First-principles data

According to DFT-r2SCAN, silver substituting for palladium (site 3 of 3) in Pd8SbP2 (C2/m) (doped with 12.5% silver) has a density of states N(E) averaged over approximately E_F ± 0.4 eV of 0.360 states/eV per atom.
According to DFT-PBEsol, a (100)-oriented Co2Pt4Ni3 surface (C2/m) (thickness t = 12.2 Å) has a density of states N(E) averaged over approximately E_F ± 0.2 eV of 1.322 states/eV per atom, a near-E_F spin polarization of -64.20 % and a maximum spin magnetic moment on a single atom of 2.061 Bohr magnetons.
At the HSE12s level, BaPtMnGa (Cm) shows a density of states N(E) averaged over approximately E_F ± 0.4 eV of 0.426 states/eV per atom, a near-E_F spin polarization of 4.61 % and a maximum spin magnetic moment on a single atom of 4.463 Bohr magnetons.
At the HSE03 level, chlorine substituting for bromine in a sheet of Sr2SeBr2 (1 in every 14 substituted) (remark: doubtful) shows an IP of 7.23 eV.
According to EV93, BaTiP2O8 (P-3) has a hole conductivity effective mass (directional harmonic mean) of 3.173 m_0.
At the HSE12s level, Ta4PdIr11 (P4/mmm) (middle dopant pair) shows a density of states N(E) averaged over approximately E_F ± 0.4 eV of 0.279 states/eV per atom.
At the DFT-PBEsol level, a neutral oxygen vacancy (next to 2 Ge) in strontium orthogermanate (Sr2GeO4) (I4/mmm) (35-atom supercell, elemental reference states) shows a formation energy E_f of 4.66 eV.
According to DD-r2SCANH, rhombohedral BiAlO3 has a calculated largest gap near E_F of 4.719 eV and a calculated E_gap (HOMO-LUMO) of 4.719 eV.
According to PET-OMat-S (machine-learned potential), silver indium ditelluride (AgInTe2) (Pna21) has a mean atomic volume of 35.1 Å³ per atom. Measurements on AgInTe2 (I-42d) find a volume of 33.02 Å³/atom (diffraction).
At the PET-OMat-S+D3(BJ) (machine-learned potential) level, Si substituting for C in Y2CBr2 (R-3m) (1 in 7) shows a substitution energy E_sub of 0.44 eV.
According to DFT-HSE06, a (100)-oriented VMo4 surface (C2/m) (thickness t = 12.6 Å) has a workfunction of 4.07 eV.
According to r2SCAN+rVV10, a (001)-oriented Fe4Pd4Ni surface (I4/mmm) (thickness t = 7.2 Å) has a workfunction of 4.46 eV.